DFT results

PBEsol gives trigonal BiCaAsO$_{6}$ (P312) (-1% biaxial strain in the (11-20) plane) a strain-induced change in total energy of 1.330 meV atom⁻¹ and a mean in-plane normal stress in the tension-positive convention of -1.647 GPa.

AM05 gives RbHS (Cmcm) a volume per atom of 26.6 Å^3/atom.

HSE06 gives LaHg3Al (I4mm) (+1% biaxial strain in the (001) plane) a DOS within ~0.2 eV of E$_{F}$ of 0.335 states/eV per atom.

MACE-MPA-0 (machine-learned potential) predicts that monoclinic Mn$_{3}$MgSeSTe$_{2}$ (Pm) (remark: not the ground state) has a lowest zone-center optical phonon frequency (negative if imaginary) of 43.52 cm-1.

SevenNet-0 (machine-learned potential) gives tetragonal NiFe$_{2}$Mn$_{2}$ (I4mm) (+1% uniaxial strain along [001]) a volume per atom of 11.0 Å^3/atom.

r²SCAN+D3(BJ)-ATM+SOC predicts that Rb2ScCl5 (P4/mmm) (remark: doubtful) has a harmonic average of the effective mass of holes over crystal directions of 1.522 m₀.

MACE-MPA-0 (machine-learned potential) gives monoclinic Al$_{4}$CdZnO$_{8}$ (C2/m) a volume per atom of 10.4 Å^3/atom.

GFN1-xTB (tight binding) predicts that zinc blende boron arsenide has a volume per atom of 13.1 Å^3/atom. As measured, BAs (F-43m) has a volume of 13.63 Å³/atom (diffraction).

LDA predicts that orthorhombic Sn$_{2}$ZnMgO$_{6}$ (Imm2) (remark: doubtful) has a harmonic average of the effective mass of holes over crystal directions of 1.351 m₀.

r²SCAN predicts that tetragonal Al$_{4}$NiRh$_{3}$ (P4/mmm) has an e-ph resistivity at 300 K (I ∥ ab) of 7.271 micro-ohm cm, a c-axis electron-phonon resistivity at 300 K of 10.47 micro-ohm cm, a λ of 0.205 and a mean free path l$_{e}$ of conduction electrons at 300 K of 31.71 nm.

PBEsol gives cubic Pd$_{3}$Si (Pm-3m) a volume per atom of 14.0 Å^3/atom.

PBEsol gives trigonal Al$_{5}$InSb$_{6}$ (P3m1) a ΔE$_{f}$ of -0.10 eV/atom.

PBEsol gives cubic CuLaAg$_{2}$ (F-43m) a ΔE$_{f}$ of -0.06 eV/atom.

HSE06+D3(BJ) predicts that SnTi3S8 (C2/m) has a ΔE$_{f}$ of -1.29 eV/atom.

r²SCAN predicts that monoclinic ZrTl$_{2}$Cl$_{4}$IBr (Cm) (+3% biaxial strain in the (001) plane) (remark: without LO-TO splitting) has a highest-frequency Γ mode without LO–TO splitting of 301 cm-1.

HISS+SOC gives Hg3In3As2PSe3 (Cm) (+4.5% biaxial strain in the (010) plane) a calculated smallest direct gap of 0.238 eV, a strain-induced change in total energy of 45.78 meV atom⁻¹ and a mean in-plane normal stress in the tension-positive convention of 5.167 GPa.